DFT results

Q: What does DFT (PBEsol) give for Cd2PbSSeTe (space group I4mm)?
A: The density of states within about 0.2 eV of the Fermi level is 0.266 states/eV per atom, the shear modulus (Hill average) is 24.09 GPa, the Young's modulus (Hill average) is 63.72 GPa, the elastic constant C11 is 89.58 GPa, the elastic constant C12 is 52.62 GPa and the elastic constant C13 is 37.99 GPa.

Q: What does B3LYP give for SiCl3Br (space group Pmn21)?
A: The calculated band gap is 6.48 eV.

Task: estimate the r2SCAN meta-GGA result for NaBO2 (space group Cmc2_1) (+3% uniaxial strain along [010], other dimensions held).
Answer: energy relative to the unstrained cell 4.213 meV/atom and uniaxial stress, positive in tension 3.422 GPa

Task: estimate the r²SCAN+SOC result for In2Al2P3Sb (space group R3m) (+1% biaxial strain in the (11-20) plane).
Answer: calculated smallest direct gap 0.565 eV

Q: What does SCAN give for SrAg5Ga (space group I-4m2) (remark: doubtful: it includes the strain energy of another functional's geometry)?
A: The formation energy is -0.17 eV per atom.

Q: What does PET-OMAD-S (machine-learned potential) give for SnGe3Si8 (space group P3m1)?
A: The formation energy is 0.05 eV per atom.

Q: What does SCAN give for Heusler HfPd2Sn (remark: doubtful: it includes the strain energy of another functional's geometry)?
A: The formation energy is -0.74 eV per atom.

Task: estimate the r2SCAN meta-GGA result for TaPd2 (space group Immm) (-1.5% uniaxial strain along [001]).
Answer: lowest optical phonon at the zone centre (negative if imaginary) 117.1 cm⁻¹

Q: What does r²SCAN+SOC give for Y2La4Pd3Pt3 (space group I4/mmm) (on the lattice of Ca2La4Pd3Pt3)?
A: The density of states within about 0.4 eV of the Fermi level is 0.688 states/eV per atom.

Q: What does N12 give for AuTaO3 (space group R-3c) (remark: without LO-TO splitting)?
A: The highest zone-center phonon is 884 cm⁻¹.

Q: What does HSE06 hybrid DFT give for V6CN2 (space group P312)?
A: The density of states within about 0.2 eV of the Fermi level is 0.328 states/eV per atom, the shear modulus (Hill average) is 163.8 GPa, the Young's modulus (Hill average) is 416.1 GPa, the elastic constant C11 is 516.7 GPa, the elastic constant C12 is 186.0 GPa and the elastic constant C13 is 195.0 GPa.

Q: What does HSE06 hybrid DFT give for Si4C3Ge (space group Pmm2) (at 12 GPa)?
A: The lowest optical phonon at the zone centre (negative if imaginary) is 146.0 cm⁻¹.

Task: estimate the DFT (PBEsol) result for ZnLaPt2Al2 (space group P-3m1) (remark: without LO-TO splitting).
Answer: highest zone-center phonon 317 cm⁻¹

Q: What does HSE06 hybrid DFT give for TaTi4C5 (space group I4/m)?
A: The density of states within about 0.2 eV of the Fermi level is 0.154 states/eV per atom.

Q: What does r2SCAN meta-GGA give for RbLiTeCl6 (space group P312)?
A: The electron effective mass is 1.87 electron masses.

Q: What does HSE06 hybrid DFT give for CdZn3Se2Te2 (space group Cm) (+2.4% biaxial strain in the (001) plane)?
A: The longest distance from Cd to its first shell of neighbours is 2.833 Å and the strain normal to the (001) plane is -2.379 %.

Q: What does DFT (PBEsol) give for Sr2Ca3Bi2O2 (space group P-4m2)?
A: The electron effective mass is 0.15 electron masses.

Q: What does LAK give for SrCaAg2Cu2Si4 (space group C222) (remark: doubtful: it includes the strain energy of another functional's geometry)?
A: The formation energy is -0.18 eV per atom.

Task: estimate the r2SCAN meta-GGA result for RbAgS (space group P-6m2).
Answer: hole mass (harmonic mean over directions) 0.393 m_e

Q: What does r2SCAN meta-GGA give for Ni6InSn5 (space group R32) (remark: doubtful)?
A: The energy of mixing from NiSn and NiIn in the P63/mmc structure is -7.079 meV/atom.

Task: estimate the WC result for BaCa8AsP5 (space group P1) (remark: doubtful: it includes the strain energy of another functional's geometry).
Answer: energy of mixing from BaCa8As6 and BaCa8P6 in the R-3 structure 1.020 meV/atom

Task: estimate the r2SCAN meta-GGA result for Ca4Se3Te (space group I4/mmm).
Answer: hole mass (harmonic mean over directions) 0.410 m_e

Q: What does HSE06 hybrid DFT give for Rb4ZnSb2 (space group R-3m)?
A: The lowest optical phonon at the zone centre (negative if imaginary) is 22.48 cm⁻¹.

Q: What does HSE06 hybrid DFT give for AlGa2B6 (space group R-3m)?
A: The bulk modulus is 175 GPa.

Task: estimate the r2SCAN meta-GGA result for PdV2O6 (space group C2/m) (remark: without LO-TO splitting).
Answer: highest zone-center phonon 990 cm⁻¹

Q: What does r2SCAN meta-GGA give for wurtzite BeO (space group P63mc) (+6.75% shear strain between [1-100] and [11-20])?
A: The mean distance to the nearest neighbour is 1.624 Å, the shortest distance from Be to its first shell of neighbours is 1.624 Å and the longest distance from Be to its first shell of neighbours is 1.665 Å.

Q: What does optB86b-vdW give for CdAl4Sb4Te (space group R3m)?
A: The calculated band gap is 1.16 eV.

Task: estimate the r2SCAN meta-GGA result for Cd2Mg3S2Te3 (space group R3m).
Answer: electron effective mass 0.25 electron masses

Task: estimate the M05-2X result for wurtzite ZnS (-4.5% uniaxial strain along [1-100]).
Answer: calculated smallest direct gap 5.699 eV
When unstrained ZnS (P63mc) is measured, the band gap is 3.87 eV.

Q: What does SevenNet-0 (machine-learned potential) give for CsCO3 (space group R-3c)?
A: The volume is 24.1 Å³ per atom.

Q: What does PET-MAD-S 1.6 (machine-learned potential) give for In2Al2P3As (space group P-4m2) (+1.5% uniaxial strain along [110]) (remark: without LO-TO splitting)?
A: The highest zone-center phonon is 418 cm⁻¹.

Q: What does PET-OMat-S+D3(BJ) (machine-learned potential) give for β-GaSe (remark: without LO-TO splitting)?
A: The highest zone-center phonon is 300 cm⁻¹.
In the lab, it shows a highest zone-centre phonon of 306.4 cm⁻¹ (hexagonal layered (beta), single crystal, Raman scattering).